r2SCAN meta-GGA predicts that La2Co3PtAs4 [P-4m2] has a density of states at the Fermi energy of 0.37 per eV per atom.

r²SCAN shifted to the HSE06 gap + spin-orbit coupling gives NaSr2BiO [P4/mmm] a real part of the refractive index at 589 nm with the electric field perpendicular to c of 3.08 and an index of refraction along c at a wavelength of 589 nm of 2.89.

In experiments on Rb4SnO4 (P-1), the volume is 22.45 Å³/atom (293 K, diffraction). r2SCAN meta-GGA gives Rb4SnO4 [P-1] an atomic volume of 23 A^3/atom.

r²SCAN+rVV10 predicts that C13H12F3NO2 [P21] has an EFG tensor eigenvalue V_zz for N of -8.72 ×10²¹ V/m², a η_Q(N) of 0.09, a N quadrupolar coupling magnitude of 4.31 MHz and a highest nuclear quadrupole resonance frequency of nitrogen of 3.33 MHz.

r²SCAN+U predicts that MnVP2O7 [C2] has a bulk modulus K of 131 GPa.

r2SCAN meta-GGA gives Y2ZnB2 [Cmmm] an Y 4d PDOS per atom integrated over occupied states of 2.2, an occupied Y 4d band center relative to the Fermi level of -2.16 eV, a Zn 3d PDOS per atom integrated over occupied states of 9.9, an occupied Zn 3d band center relative to the Fermi level of -7.21 eV, a B 2p PDOS per atom integrated over occupied states of 2.6 and an occupied B 2p band center relative to the Fermi level of -3.26 eV.

r2SCAN meta-GGA predicts that Tb3Ag3Ga8 [Immm] has a perceptual lightness L* of 82, a CIELAB a* of 1, a CIELAB yellow-blue coordinate b* of 0.00 and a chroma in the CIE L*a*b* colour space of 1.

r2SCAN meta-GGA predicts that Sr3Ag2Sn3 [Cmcm] has a real dielectric function ε_1(633 nm) of 4.1 and an imaginary part of the dielectric constant at a wavelength of 633 nm of 17.

r²SCAN+rVV10 gives Cd3PI2Br [Pm] an atomic volume of 34 A^3/atom.

r²SCAN+U+rVV10 gives Fe2SnBr6Cl2 [P-3] an energy above hull (E_hull) of 173 meV atom⁻¹, a density ρ of 3.43 g cm⁻³ and a formation energy E_f calculated with spin–orbit coupling (SOC) of -0.721 eV/atom.

r2SCAN meta-GGA predicts that La2CoGa6 [Fm-3m] has a ⟨q_Bader⟩(La) of 1.34 e, a ⟨q_Bader⟩(Co) of -0.30 e and a ⟨q_Bader⟩(Ga) of -0.40 e.

r2SCAN meta-GGA gives ordered Hf0.5Ti0.5Ir3 [P4/mmm] a λ_dip (reflectance) of 700 nm and a minimum reflectance of the dip of 48 %.